[PBEsol] Sc5RhPd4 [P4/mmm], +2% biaxial strain in the (100) plane: volume = 17.5 Å³ per atom
[r2SCAN] In5CN4 [I4/m], +2.25% biaxial strain in the (110) plane: density of states within about 0.2 eV of the Fermi level = 0.473 states/eV per atom, energy relative to the unstrained cell = 11.45 meV/atom, mean in-plane stress, positive in tension = 6.240 GPa
[PET-OMAD-S (machine-learned potential)] Na2InH5 [P4/mmm]: volume = 14.4 Å³ per atom
[DD-PBE0] zircon-type lutetium(III) phosphate: calculated smallest direct gap = 9.244 eV, median energy of the optical transitions = 14.89 eV [observed: band gap = 8.27 eV (approximate)]
[r2SCAN] In2Al4N3P3 [P3m1]: formation energy = -0.54 eV per atom
[r2SCAN+rVV10] C16H28N2O2Zn [C2]: volume = 8.4 Å³ per atom [observed: volume = 8.84 Å³/atom (110 K, diffraction)]
[PBEsol] RuAgF6 [P-31c] (remark: without LO-TO splitting): highest zone-center phonon frequency = 656 cm⁻¹
[PBEsol] Cd4Se2STe [P1], P1 order with 80% unlike pairs (remark: doubtful: it relaxed to a cell whose proportions differ from the given one's by over 8%): hole mass (harmonic mean over directions) = 0.188 m_e, energy relative to the Cm order = -6.304 meV/atom